formula & space group & case & theory & remark & result & measured \\
\hline
TiMo & #65 & - & optB88-vdW & - & electronic DOS in a window of about ±0.2 eV centered on the Fermi energy 1.186 states/eV per atom; Fermi-surface average of vF 4.468 10⁵ m/s & - \\
AlBNP & #156 & - & HSE06 & - & theoretical lowest direct bandgap 2.165 eV & - \\
SnSi2O6 & C222 & at 2 GPa & HSE06 & - & theoretical lowest direct bandgap 5.202 eV & - \\
GeSi₂O₆ & #21 & - & HSE06@PBE & - & theoretical band-gap energy 6.57 eV & - \\
VNiSi4 & R-3m & - & MACE-MPA-0 (machine-learned potential) & without LO-TO splitting & top zone-centre optical mode 315 cm⁻¹ & - \\
cubic PbTiO₃ & - & - & PBE & - & VRH Poisson's ratio 0.276; longitudinal wave speed cL in a polycrystal 6.042 km/s; vt (polycrystal) 3.362 km/s; Debye temperature ΘD from the average sound velocity 480.3 K & PbTiO3 (phase not stated): Poisson's ratio 0.2 (approximate, ceramic with PbTiO3 main phase); PbTiO3 (P4mm): Debye temperature 337 K (polycrystal, calorimetric, specific heat) \\
Au₂PtSn & #225 & - & MS2 & - & electronic DOS in a window of about ±0.2 eV centered on the Fermi energy 0.469 states/eV per atom; Fermi-surface average of vF 7.631 10⁵ m/s & - \\
NiAs-type NiBi & - & - & PBEsol & - & product of resistivity and electron mean free path in the ab plane 7.995 10⁻¹⁶ Ω m²; c-axis resistivity–mean free path product 10.68 10⁻¹⁶ Ω m² & - \\